First-principles data

Task: estimate the PBEsol+D3(BJ) result for SrZn2Ge2 (I4/mmm).
Answer: density of states within about 0.2 eV of the Fermi level 0.234 states/eV per atom

Task: estimate the rev-vdW-DF2 result for SnTe4Zr (P2/m, #10) (remark: doubtful).
Answer: density of states within about 0.2 eV of the Fermi level 0.481 states/eV per atom

Q: What does MACE-MPA-0 (machine-learned potential) give for AsB6Sb5 (Cm, #8)?
A: The shear modulus (Hill average) is 54.66 GPa, the Young's modulus (Hill average) is 142.1 GPa, the Poisson's ratio (Hill average) is 0.300, the Vickers hardness (empirical estimate) is 8.254 GPa, the longitudinal speed of sound in a polycrystal is 5.731 km/s and the transverse speed of sound in a polycrystal is 3.065 km/s.

Q: What does PET-MAD-S 1.6 (machine-learned potential) give for Ag4GaLa2Pb (R-3m, #166)?
A: The elastic constant C11 is 58.37 GPa, the elastic constant C12 is 73.85 GPa, the elastic constant C13 is 50.23 GPa, the elastic constant C33 is 94.12 GPa and the elastic constant C44 is -5.64 GPa.

Q: What does PBE give for Cu3In2Ni3 (R-3m, #166)?
A: The volume is 13.7 Å³/atom.

Q: What does vdW-DF2 give for Se2Ta (R-3m, #166) (remark: without LO-TO splitting)?
A: The highest zone-center phonon frequency is 230 cm-1.

Task: estimate the PBE result for B4CoFe3 (Imm2, #44) (ε_[100] = -0.5%, uniaxial).
Answer: volume 8.0 Å³/atom

Task: estimate the PBE result for CCu2OV6 (P4/mmm, #123) (+3% isotropic strain within the (001) plane).
Answer: lattice constant a 4.043 Å, lattice constant c 7.666 Å, density 6.104 g/cm³, mean distance to the nearest neighbour 2.131 Å, shortest distance from O to its first shell of neighbours 1.913 Å and longest distance from O to its first shell of neighbours 2.022 Å

Task: estimate the PET-MAD-S 1.6 (machine-learned potential) result for an ultrathin sheet of GeI2 (constrained to the SnI2 lattice).
Answer: lowest optical phonon at the zone centre (negative if imaginary) -40.65 cm⁻¹

Q: What does PBEsol give for CoFe2Ni (P4/mmm, #123) (under 7.5 GPa)?
A: The volume is 10.6 Å³/atom.

Q: What does PBE+U give for Mn2O5Sr3 (Immm, #71)?
A: The net magnetic moment is 0.90 μB/atom.

Task: estimate the WC result for Al6La (Pm-3m, #221).
Answer: lowest optical phonon at the zone centre (negative if imaginary) -95.22 cm⁻¹

Task: estimate the PBE result for body-centered cubic Ru.
Answer: density of states within about 0.2 eV of the Fermi level 1.876 states/eV per atom and mean Fermi velocity 3.810 10⁵ m/s

Task: estimate the HSE03 result for Y4AlGaN6 (Cm) (on the lattice of In4AlGaN6).
Answer: calculated smallest direct gap 3.075 eV

Task: estimate the HSE06@PBE result for Ba2LaO6Ta (R-3, #148).
Answer: calculated smallest direct gap 5.527 eV

Q: What does PBEsol give for FeNi (R-3m, #166)?
A: The volume is 10.8 Å³/atom.
When FeNi (P4/mmm) is measured, the volume is 11.49 Å³/atom (diffraction).